Calculated properties

Task: estimate the DFT-HSE06 result for a (110)-oriented surface of B1 calcium telluride (11.1 Å film).
Answer: computed E_g 2.09 eV
Experiment gives bulk CaTe (Fm-3m) an optical gap of 4.1 eV.

Q: What does DFT-r2SCAN give for SnSiO4 (Pnc2)?
A: The computed E_g is 3.17 eV.

Task: estimate the HSE06@PBE result for a (11-20)-oriented surface of bismuth antimonide (R3m) (6.7 Å film).
Answer: computed E_g 0.49 eV

Task: estimate the PBE0@PBE result for a 2D form of As4S3Se3 (Cm) (2 layers).
Answer: computed E_g 2.06 eV
When bulk As4S3Se3 (amorphous) is measured, the optical gap is 2.0 eV.

Task: estimate the GLLB-SC result for a 2D form of 3R-tungsten disulphide (R3m) (1 layer).
Answer: computed E_g 2.53 eV
In experiments on WS2 (R3m), the band gap is 2.38 eV (nanostructure, 1 layer, 295 K, scanning tunnelling spectroscopy).

Task: estimate the DFT-r2SCAN result for HfZrCl8 (P2).
Answer: computed E_g 4.00 eV

Q: What does HSEsol give for geikielite (magnesium metatitanate) (R-3)?
A: The computed E_g is 5.21 eV.
Measurements on it find a band gap of 3.7 eV (298 K).

Q: What does GW (G0W0 from PBE) give for yttrium(III) chloride (P6_3/m)?
A: The computed E_g is 6.16 eV.

Q: What does PW91 give for Cs2TeSe2 (Cmc2_1)?
A: The computed E_g is 0.74 eV.

Task: estimate the HSE06@PBE result for a (110)-oriented surface of β-YDS (C2/m) (5.4 Å film).
Answer: computed E_g 5.45 eV

Task: estimate the HSE06@PBE result for the (100) surface of β-Ga2O3 (C2/m) (17.9 Å film).
Answer: computed E_g 3.98 eV
Experimentally, bulk Ga2O3 (β, C2/m) has an optical gap of 4.7 eV (single crystal, (100) face, UV transmission).

Q: What does RPBE give for Ir2Al9 (P2_1/c)?
A: The computed E_g is 0.00 eV.

Q: What does WC give for a (11-20)-oriented surface of α-germanium monotelluride (12.7 Å film)?
A: The computed E_g is 0.65 eV.
When bulk GeTe (R3m) is measured, the optical gap is 0.8 eV (crystalline, approximate absorption edge, probably Burstein-shifted above the true gap).

Q: What does HSE06+D3(BJ) give for a (010)-oriented surface of MgSnO2 (P2_1/m) (7.0 Å film)?
A: The computed E_g is 2.70 eV.

Q: What does DFT-HSE06 give for a (100)-oriented surface of In3PAsSb (Imm2) (4.4 Å film)?
A: The computed E_g is 1.71 eV.

Q: What does HSE06@PBE give for the (100) surface of InGaPAs (Pmn21) (8.3 Å film)?
A: The computed E_g is 1.82 eV.

Q: What does HSE06@PBE give for In3GaSe3Te (P3m1)?
A: The computed E_g is 0.26 eV.

Q: What does DFT-PBEsol give for a (11-20)-oriented surface of TiSiC2 (P6_3mc) (8.0 Å film)?
A: The computed E_g is 0.87 eV.

Task: estimate the AM05 result for Li3InGa (R3m).
Answer: computed E_g 0.00 eV

Task: estimate the DFT (LDA) result for a (100)-oriented surface of RuIr5 (C2/m) (8.8 Å film).
Answer: computed E_g 0.00 eV

Task: estimate the DFT (LDA) result for a (0001)-oriented surface of hexagonal diamond tin (15.1 Å film, hydrogen-capped).
Answer: computed E_g 0.00 eV
Experiment gives bulk Sn (α, Fd-3m) a band gap of 0.0 eV (300 K).

Task: estimate the DFT-r2SCAN result for a sheet of WSTe (P63mc) (2 layers) (remark: doubtful: the gap is so narrow that the bands may be crossed or inverted).
Answer: computed E_g 0.14 eV

Q: What does WC give for a (11-20)-oriented surface of TaCu (R-3m) (9.8 Å film)?
A: The computed E_g is 0.00 eV.

Task: estimate the HSEsol result for YSc2InN4 (I-4m2).
Answer: computed E_g 1.70 eV

Q: What does DFT-r2SCAN give for NaTa2O6 (Fd-3m)?
A: The computed E_g is 0.00 eV.

Q: What does DFT-HSE06 give for Ba2SrHf2TiO9 (Cmmm)?
A: The computed E_g is 4.02 eV.

Q: What does PBE+D4 give for a (100)-oriented surface of anti-K2NiF4-type Ca4P2O (11.1 Å film)?
A: The computed E_g is 0.18 eV.

Task: estimate the rev-vdW-DF2 result for SiGe3 (P3m1).
Answer: computed E_g 0.00 eV

Task: estimate the DFT-PBEsol result for a (11-20)-oriented surface of PbSnSSe (R3m) (8.5 Å film).
Answer: computed E_g 1.01 eV

Q: What does HSE06@PBE give for a 2D form of Hf3ZrS5Se3 (Pm) (1 layer)?
A: The computed E_g is 1.60 eV.

Q: What does DFT (LDA) give for a (010)-oriented surface of Ta2NbC3 (Immm) (6.7 Å film)?
A: The computed E_g is 0.00 eV.

Task: estimate the DFT-r2SCAN result for NaLiSrGeS4 (I-4).
Answer: computed E_g 2.84 eV